Calculated properties

With DFT (r2SCAN), we obtain for Ag2CuSbTe4 [I-42m] (-1% uniaxial strain along [100]) an atomic volume of 31.3 Å³/atom. With DFT-PBEsol, we obtain for Ag2AlF6K [Fm-3m] an atomic volume of 14.7 Å³/atom. Calculations on CFe3Pd [Pm-3m] with MACE-MPA-0 (machine-learned potential) yield an atomic volume of 11.3 Å³/atom. Calculations on ordered Mg0.25Cd0.25Zn0.5S [R3m] (-3.6% uniaxial strain along [11-20]) with DFT-PBEsol yield an atomic volume of 21.1 Å³/atom. Calculations on Pb3SnO6 [R-3] (+2% uniaxial strain along [11-20]) with DFT-PBEsol yield an atomic volume of 14.5 Å³/atom. Calculations on In5P2N2Sb [Cm] with PET-OMat-S (machine-learned potential) yield an atomic volume of 23.2 Å³/atom. With PBEsol+U, we obtain for ordered Cd0.5Hg0.25Zn0.25S0.25Te0.75 [Amm2] an atomic volume of 30.0 Å³/atom. With DFT-PBEsol, we obtain for ordered LaTa0.5Nb1.5Ir2 [C222] an atomic volume of 20.7 Å³/atom. With MACE-MPA-0 (machine-learned potential), we obtain for AgNbNi [P63/mmc] an atomic volume of 15.2 Å³/atom. With r²SCAN+D3(BJ), we obtain for ClSbSe [C2/m] (+1% biaxial strain in the (100) plane) an atomic volume of 27.8 Å³/atom. Calculations on Hf2Se2TaTe6Zr [P1] with r²SCAN+D3(BJ) yield an atomic volume of 28.5 Å³/atom. Measurements on unstrained BeO (P63mc) find a volume of 6.90 Å³/atom (diffraction). With PET-MAD-S 1.6+D3(BJ) (machine-learned potential), we obtain for wurtzite beryllia [P63mc] (-0.75% biaxial strain in the (11-20) plane) an atomic volume of 6.7 Å³/atom.